Within PBEsol, KH2N in P4_2/ncm is found to have a heat of formation of -0.4 eV/atom. As measured, KH2N (P21/m) has a formation enthalpy of -129 kJ/mol (298 K).

Within PBE0, the point defect Mg_Sn in ordered Si0.5Ge0.25Sn0.25 in P-4m2 (under +2% of biaxial strain in the (001) plane, 12.5% Mg) is found to have a calculated width of the largest electronic gap close to EF of 0.386 eV and a calculated electronic gap between occupied and empty levels of 0.000 eV.

The point defect As_Ge in GeCSi6 in R3 (1 in 4) was studied in PBE (remark: doubtful), where its electronic density of states near the Fermi level (within about 0.4 eV) equals 0.211 states/eV per atom.

CdGa4As4Se in Cm was studied in PW91, where its calculated electronic gap between occupied and empty levels equals 0.034 eV.

MnP-type WP was studied in PBEsol, where its electronic density of states near the Fermi level (within about 0.2 eV) equals 0.411 states/eV per atom.

NaLiTaNbO6 in R3 was studied in LDA, where its isotropic aggregate VS equals 3.607 km s⁻¹ and its Debye temperature from elastic wave velocities equals 537.0 K.

Within PBEsol, a (001) film of TaNiB2 (about 8 Å thick, with Pd for the outermost Ni) is found to have a work function φ of 5.1 eV.

Within PBEsol, the (111) surface of W3Ag in Pm-3m (4.6 Å film) is found to have a work function φ of 4.9 eV.

Within r2SCAN, S substituting for N in TiN in I4/mmm (under +0.75% of biaxial strain in the (001) plane, 1 in 16) is found to have a substitution energy E_sub of 3.2 eV.

Within LDA, the (010) surface of InGaAlSb3 in Imm2 (8.9 Å film) is found to have an E_vac − E_VBM of 4.7 eV.

Within rev-vdW-DF2, the neutral point defect Ge_i in Ge3N4 in I-43d (28-atom cell, Ge-rich) (remark: doubtful: it includes the strain energy of another functional's geometry) is found to have an energy of formation of 7.6 eV.

The neutral point defect Ti_Si (site 2 of 3) in ordered TiSi0.75Ge0.25 in P2/m (32-atom cell, from the pure elements) was studied in PET-OMAD-S (machine-learned potential), where its energy of formation equals 0.5 eV.

Within PBEsol, the neutral point defect La_Sc in orthorhombic LaScO3 in Pnma (40-atom cell) is found to have an average outward movement of the atoms coordinating the defect site of 0.187 Å and a largest displacement of a host atom of 0.264 Å.

Si2AsP3O14 in P1 was studied in PBE, where its harmonic average of the effective mass of holes over crystal directions equals 2.486 m_e.

The neutral point defect H_i in TiO2 in P3_121 (27-atom cell, O-rich) was studied in PBE, where its energy of formation equals 1.1 eV.

Within PBE, the (100) surface of ordered RuGe0.5Si0.5 in P2_1 (9.5 Å film) (remark: doubtful: it includes the strain energy of another functional's geometry) is found to have a surface energy σ of 1.7 J/m².